Computed values

Compound & Space group & Case & Theory & Remark & Result & measured \\
\hline
stannite-type Cu$_2$HgGeS$_4$ & - & Ge$_{\mathrm{Hg}}^{0}$, 32-atom supercell at +1.5% (001) epitaxial strain & HSE06+D3(BJ)-ATM & - & theoretical widest gap near the Fermi level 0.516 eV; theoretical gap between filled and empty levels 0.516 eV & undoped Cu2HgGeS4 (high-temperature orthorhombic, Pmn21): band gap 1.6 eV \\
rhombohedral S1 Se1 Zn2 & No. 160 & - & HSE06@PBE & - & theoretical widest gap near the Fermi level 2.581 eV; theoretical gap between filled and empty levels 2.581 eV & - \\
rhombohedral Al1 As2 In4 P3 & No. 160 & - & GGA-PBEsol & - & theoretical widest gap near the Fermi level 0.348 eV; theoretical gap between filled and empty levels 0.348 eV & - \\
rutile-type ZrO$_2$ & - & Hf$_{\mathrm{Zr}}$, 1 out of 8 & HSE06@PBE & - & theoretical widest gap near the Fermi level 5.638 eV; theoretical gap between filled and empty levels 5.638 eV & undoped ZrO2 (P21/c): band gap 5.5 eV \\
monoclinic O14 Os3 Sn15 & No. 8 & F$_{\mathrm{O}}$ (site 3 of 10), 1 out of 14 & GGA-PBE & - & theoretical widest gap near the Fermi level 1.525 eV; theoretical gap between filled and empty levels 0.000 eV & - \\
rhombohedral Al1 Ga2 In2 N5 & No. 160 & - & DFT-LDA & - & theoretical widest gap near the Fermi level 0.931 eV; theoretical gap between filled and empty levels 0.931 eV & - \\
monoclinic Al2 As5 In3 & No. 8 & - & PBE+D3 & - & theoretical widest gap near the Fermi level 0.318 eV; theoretical gap between filled and empty levels 0.318 eV & - \\
β-PbF$_2$ & - & - & mBJ & - & theoretical widest gap near the Fermi level 5.851 eV; theoretical gap between filled and empty levels 5.851 eV & band gap 5.0 eV (cubic) \\
trigonal B6 N1 Sb5 & No. 157 & - & PBE+D4 & - & theoretical widest gap near the Fermi level 0.412 eV; theoretical gap between filled and empty levels 0.412 eV & - \\
orthorhombic Ge2 Hf1 O8 Ti1 & No. 25 & - & optB88-vdW & - & theoretical widest gap near the Fermi level 1.890 eV; theoretical gap between filled and empty levels 1.890 eV & - \\
monoclinic As1 Ga1 In3 P3 & No. 8 & Zn$_{\mathrm{In}}$ (site 2 of 3), 1 out of 12 & PBE+D3(BJ) & - & theoretical widest gap near the Fermi level 0.498 eV; theoretical gap between filled and empty levels 0.000 eV & - \\
trigonal Al2 Ga3 In1 N6 & No. 156 & - & HSE06+D3(BJ) & - & theoretical widest gap near the Fermi level 2.238 eV; theoretical gap between filled and empty levels 2.238 eV & - \\
monoclinic Al4 As3 Ga4 P5 & No. 8 & - & LAK & - & theoretical widest gap near the Fermi level 1.960 eV; theoretical gap between filled and empty levels 1.960 eV & - \\
β-GaS & No. 194 & - & PBE+D3(BJ) & - & theoretical widest gap near the Fermi level 1.541 eV; theoretical gap between filled and empty levels 1.541 eV & band gap 2.5 eV \\
tetragonal Al1 Ga2 N4 Sc1 & No. 111 & - & HSE & - & theoretical widest gap near the Fermi level 3.665 eV; theoretical gap between filled and empty levels 3.665 eV & - \\
monoclinic Ge1 Si11 & No. 5 & H$_{\mathrm{i}}^{0}$, 36-site supercell & HSE & - & theoretical widest gap near the Fermi level 1.031 eV; theoretical gap between filled and empty levels 0.000 eV & - \\
Cd2ZnTe3 & Imm2 & As substituting for Te (next to 2 Cd and 2 Zn), 6.67% As & GGA-PBE & - & theoretical widest gap near the Fermi level 0.880 eV; theoretical gap between filled and empty levels 0.000 eV & - \\
HfZr2TiO8 & Fmm2 & - & r²SCAN & - & theoretical widest gap near the Fermi level 3.848 eV; theoretical gap between filled and empty levels 3.848 eV & - \\
SnSi5C6 & P3m1 & - & PBE0@PBE & - & theoretical widest gap near the Fermi level 2.250 eV; theoretical gap between filled and empty levels 2.250 eV & - \\
S1 Se1 W1 & - & freestanding sheet & DFT-LDA & - & theoretical widest gap near the Fermi level 1.698 eV; theoretical gap between filled and empty levels 1.698 eV & - \\
triclinic S1 Se3 Sn2 & No. 2 & Vac$_{\mathrm{Se}}^{0}$ (site 2 of 3), 24-site supercell & HSE06@PBE & - & theoretical widest gap near the Fermi level 0.990 eV; theoretical gap between filled and empty levels 0.990 eV & - \\
CrF3 & R-3c & - & SCAN & - & theoretical widest gap near the Fermi level 2.668 eV; theoretical gap between filled and empty levels 2.668 eV & - \\
hexagonal perovskite RbNiCl$_3$ & - & Cr$_{\mathrm{Ni}}$, 1 out of 6 & HSE & - & theoretical widest gap near the Fermi level 1.956 eV; theoretical gap between filled and empty levels 0.660 eV; net spin moment of the cell 14 μB; largest spin moment on one atom 3.591 μB & - \\
SnGeO4 & Pnc2 & - & HSE & - & theoretical widest gap near the Fermi level 3.129 eV; theoretical gap between filled and empty levels 3.129 eV & - \\
monoclinic Cd1 O3 S1 Zn3 & No. 6 & +1.5% biaxial strain in the (001) plane, indexed on the ordered cell & r2SCAN+D4 & - & theoretical widest gap near the Fermi level 0.745 eV; theoretical gap between filled and empty levels 0.745 eV & - \\
smithsonite (ZnCO$_3$) & - & Vac$_{\mathrm{C}}^{0}$, 40-site supercell & HSEsol & - & theoretical widest gap near the Fermi level 2.263 eV; theoretical gap between filled and empty levels 1.298 eV; net spin moment of the cell 4 μB; largest spin moment on one atom 1.075 μB & - \\
trigonal Cd1 Mg2 O4 Zn1 & No. 156 & Vac$_{\mathrm{Cd}}^{0}$, 32-site supercell & r²SCAN & - & theoretical widest gap near the Fermi level 1.528 eV; theoretical gap between filled and empty levels 0.000 eV & - \\
HfSnS2Se2 & P3m1 & Te substituting for Se (next to 3 Sn), 1 in 8 & HSE06@PBE & - & theoretical widest gap near the Fermi level 0.974 eV; theoretical gap between filled and empty levels 0.974 eV & - \\
monoclinic C1 Na2 O3 & No. 12 & B$_{\mathrm{C}}$, with 25% boron & GGA-PBE & - & theoretical widest gap near the Fermi level 3.884 eV; theoretical gap between filled and empty levels 0.000 eV & - \\
trigonal Mg1 S4 Zn3 & No. 156 & - & GGA-PBE & - & theoretical widest gap near the Fermi level 2.181 eV; theoretical gap between filled and empty levels 2.181 eV & Zn0.75Mg0.25S (alloy, P63mc): band gap 3.95 eV (film, 300 K, optical transmission) \\
rhombohedral Ni1 O1 & No. 166 & Fe$_{\mathrm{Ni}}$, 1 out of 14 & GGA-PBE & doubtful: the moment doesn't fit the electron count, so bands are partly filled on this k-mesh & theoretical widest gap near the Fermi level 0.917 eV; theoretical gap between filled and empty levels 0.000 eV & undoped Ni1 O1 (R-3m): band gap 4.0 eV (powder, O K-edge x-ray emission and absorption) \\
CdBe4SSe4 & Imm2 & - & HSE06@PBE & - & theoretical widest gap near the Fermi level 3.601 eV; theoretical gap between filled and empty levels 3.601 eV & - \\